Computed values

formula & symmetry & system & theory & remark & result & experiment \\
\hline
Al10MoW & P312, no. 149 & neutral vacancy on the aluminum sublattice (VAl) (site 5 of 5), 36 atoms/cell & SCAN & - & electronic density of states near the Fermi level (within about 0.4 eV) 0.264 states/eV per atom & - \\
NbNO & I41md & (110) surface, 7.0 Å film & LAK & doubtful: it includes the strain energy of another functional's geometry & γ_surf 1.55 J/m2 & - \\
B20 AlPt(001) surface & P213, no. 198 & 4.9 Å thin film & r2SCAN+rVV10 & - & electronic density of states near the Fermi level (within about 0.2 eV) 0.365 states/eV per atom & - \\
AuPt(10-10) surface & R-3m, no. 166 & 4.9 Å thin film & r2SCAN & - & work function φ 5.72 eV & - \\
KI & Immm & S substituting for I, under -2.25% of biaxial strain in the (110) plane, 1 in 16 & PBEsol & - & calculated largest energy gap near the Fermi level 3.313 eV; calculated gap between the highest occupied and lowest unoccupied levels 0.261 eV & undoped KI (rocksalt, Fm-3m): band gap 6.3 eV (80 K, direct, Γ15(3/2)-Γ1 interband threshold, optical absorption) \\
In4GaAs5 & Cm & neutral In vacancy (site 2 of 4), 30-atom cell, from the pure elements & r2SCAN & doubtful & formation energy 3.68 eV & - \\
Al4CuPt & R-3m, no. 166 & germanium replacing aluminum (GeAl) (4-fold site), 1 of 16 replaced & r2SCAN+D3(BJ) & - & substitution energy E_sub 0.63 eV & - \\
A15 Ta3Sb & - & - & SevenNet-0 (machine-learned potential) & - & bulk modulus K 219 GPa & - \\
In5P4Sb(11-20) surface & R3m, no. 160 & 4.2 Å thin film & vdW-DF-cx & - & calculated band-gap energy 1.69 eV & - \\
wurtzite cadmium monoxide(10-10) surface & P63mc, no. 186 & 15.5 Å thin film & LDA & - & ionization potential (IP) 5.89 eV & - \\
BaTiO3 & C2221 & neutral Ti-on-Ba antisite (site 1 of 2), 30-atom cell & r2SCAN & - & total spin magnetic moment of the cell 1.999 μB; largest single-site spin moment (m_max) 0.810 μB & - \\
NiCu & C2/m & (100) surface, 16.2 Å film & PBEsol & - & ⟨dNN⟩ 2.437 angstrom; vertical distance between the film's topmost and bottommost nuclei 14.24 angstrom; closest atom–atom distance 2.397 angstrom & - \\
hcp Co & P63/mmc & - & PBE & - & electronic density of states near the Fermi level (within about 0.2 eV) 0.899 states/eV per atom; spin polarization around the Fermi energy -65.72 %; largest single-site spin moment (m_max) 1.635 μB & ordered moment 1.72 μB (for Co, 0 K, neutron diffraction) \\
MoWS2Se2 & Pm, no. 6 & - & SevenNet-l3i5+D3(BJ) (machine-learned potential) & - & bulk modulus K 55 GPa & - \\
AlScY2N4 & P2/m, no. 10 & neutral aluminum antisite on the yttrium site (AlY) (site 2 of 2), 32 atoms/cell & PBEsol & - & average outward movement of the atoms coordinating the defect site -0.136 angstrom; maximum atomic displacement in the host lattice 0.169 angstrom & - \\
InGa2AlO6 & R3 & neutral Al-on-Ga antisite (site 1 of 2), 40-atom cell, from the pure elements & BLYP & doubtful: it includes the strain energy of another functional's geometry & formation energy -3.79 eV & - \\
SiSn & Pmma & (001) surface, 6.1 Å film, hydrogen-capped & r2SCAN & - & surface formation energy with respect to the bulk and H2 molecules 0.915 J/m2 & - \\
silicon(IV) oxide(100) surface & P21, no. 4 & 4.4 Å thin film & HSE06@PBE & - & electron affinity χ 2.32 eV & SiO2 (amorphous): electron affinity 0.9 eV (298 K) \\
SnSiGe2(110) surface & I-42d, no. 122 & 10.3 Å layer with hydrogen surface passivation & HSE06@PBE & - & ionization potential (IP) 4.78 eV & - \\
magnesium metavanadate & C2/m, no. 12 & - & PBEsol & - & cell volume per atom 13.2 Å3/atom & volume 11.28 Å³/atom (diffraction) \\
palladium & - & (001) slab, thickness ~10 Å, Au replacing the outermost Pd atoms & PBEsol & - & work function φ 5.38 eV & - \\
iron orthotantalate & C2/m, no. 12 & - & LAK & - & largest single-site spin moment (m_max) 4.175 μB & FeTaO4 (P42/mnm): ordered moment 2.96 μB (for Fe, 77 K) \\
dititanium nitride & R-3m, no. 166 & - & PET-MAD-S 1.6 (machine-learned potential) & - & second-order elastic constant C44 32.23 GPa; polycrystalline Poisson's ratio ν (Hill average) 0.324; longitudinal sound velocity vl (polycrystalline) 7.236 km s⁻¹; isotropic aggregate VS 3.692 km s⁻¹; ΘD (elastic) 531.3 K & - \\
cubic SrTiO3 & Pm-3m & In substituting for Ti, 1 in 8 & AM05 & doubtful & total spin magnetic moment of the cell 0.330 μB; largest single-site spin moment (m_max) 0.027 μB & - \\
CdPbSSe(11-20) surface & R3m, no. 160 & 4.0 Å thin film & r2SCAN & - & γ_surf 0.17 J/m2 & - \\
wurtzite zinc monoselenide(10-10) surface & - & 6.9 Å thin film & PBEsol & - & ionization potential (IP) 5.68 eV & ZnSe (F-43m): ionisation energy 6.7 eV (approximate) \\
elemental gallium-I(010) surface & - & 3.9 Å thin film & PBE & - & work function φ 4.04 eV & Ga (Cmce): work function 4.12 eV (photoelectric) \\
Ag3Pd(100) surface & I4/mmm, no. 139 & 4.1 Å thin film & PBE & - & γ_surf 1.00 J/m2 & - \\
HfTa2C3 & Immm & (001) surface, 4.8 Å film & PBE & - & electronic density of states near the Fermi level (within about 0.2 eV) 0.668 states/eV per atom & - \\
ZnMgSe2 & P-4m2, no. 115 & indium replacing magnesium (InMg), 1 of 8 replaced & MACE-MPA-0 (machine-learned potential) & - & substitution energy E_sub 1.70 eV & - \\
aluminium antimonide & - & - & HSE06@PBE & - & calculated min. direct gap 2.164 eV & smallest direct gap 2.32 eV \\
TlGaTe2 & I4/mcm & - & PET-MAD-S 1.6 (machine-learned potential) & - & G_VRH 12.38 GPa; polycrystalline Young's modulus (Hill) 31.61 GPa; second-order elastic constant C11 35.75 GPa; second-order elastic constant C12 15.86 GPa; second-order elastic constant C13 13.15 GPa; second-order elastic constant C33 60.38 GPa & - \\